Simulation summary

TlNiInF6 (P312), lattice fixed to that of TlNiGaF6 | GGA-PBEsol | net spin moment: 0.22 μB per atom
BaCdMnO4 (Fmm2) | HLE16 | net spin moment: 0.00 μB per atom
Na3RhO4 (I4/mmm) | r2SCAN meta-GGA | net spin moment: 0.25 μB per atom
FeCo3Ge (Cmcm) | r2SCAN meta-GGA | net spin moment: 1.52 μB per atom
MnCo2Ga3 (P4/mmm), lattice fixed to that of MnCo2Al3 | HSEsol | net spin moment: 0.97 μB per atom
Fe3Pt2Pd (P4/mmm), spiral magnetic structure, 120° turn angle | GGA-PBEsol | net spin moment: 0.00 μB per atom
MnFePd3Ni3 (C2/m) | DFT-LDA | net spin moment: 1.18 μB per atom
CrAu6In (P4/mmm), spins ferromagnetic | r2SCAN-L | net spin moment: 0.53 μB per atom
Ti3WO8 (Immm) | PBEsol+U | net spin moment: 0.15 μB per atom
UCu2Si2 (P4/nmm), under biaxial strain of +3% in the (100) plane | PBEsol+SOC | net spin moment: 0.38 μB per atom [experimental value: UCu2Si2 (I4/mmm): net moment 0.35 μB/atom (at 2 K, by magnetisation measurements, on a single crystal)]
CuSnO2 (C2/m), -4.5% biaxial strain in the (010) plane, other dimensions held | HSE12 | net spin moment: 0.00 μB per atom
WVS2Se2 (P-6m2) | DFT-LDA | net spin moment: 0.07 μB per atom
TiMnTe4 (C2/m), at 4 GPa | r2SCAN+rVV10 | net spin moment: 0.57 μB per atom
PuSb (plutonium antimonide) (Fm-3m), under biaxial strain of +2.25% in the (001) plane | PBEsol+SOC | net spin moment: 2.34 μB per atom [experimental value: unstrained PuSb (Fm-3m): saturation moment per atom 0.34 μB (single crystal, 5 K, SQUID magnetization)]
VCu5 (Cmmm), lattice fixed to that of VNi5 | r2SCAN meta-GGA | net spin moment: 0.40 μB per atom
ZnNi5 (Cmmm), uniaxial strain ∥ [100]: +3% | optB86b-vdW | net spin moment: 0.32 μB per atom